Within DFT (PBEsol), Ru<sub>7</sub>Al (space group Fmm2) is found to have a volume per atom of 13 Å³/atom. Within vdW-DF-cx, RbRhS2 (space group P-3m1) is found to have a volume per atom of 21 Å³/atom. LaBiCu<sub>2</sub>O<sub>2</sub>Te<sub>2</sub> (space group P4mm) was studied in DFT (r2SCAN), where its volume per atom equals 20 Å³/atom. Within MACE-MPA-0 (machine-learned potential), TaRhNiCu (space group I-4m2) is found to have a volume per atom of 14 Å³/atom. Within DFT (r2SCAN), BaSr<sub>2</sub>CaO<sub>4</sub> (space group Cmmm) is found to have a volume per atom of 17 Å³/atom. rhombohedral graphite (carbon) (space group R-3m) was studied in DFT (LDA), where its volume per atom equals 9 Å³/atom. In the lab, it shows a volume of 8.74 Å³/atom (diffraction). Mo<sub>2</sub>CoP (space group Amm2) was studied in DFT (PBEsol), where its volume per atom equals 13 Å³/atom. Within DFT (r2SCAN), Sr2Co6AlGa3 (space group P-6m2) is found to have a volume per atom of 16 Å³/atom.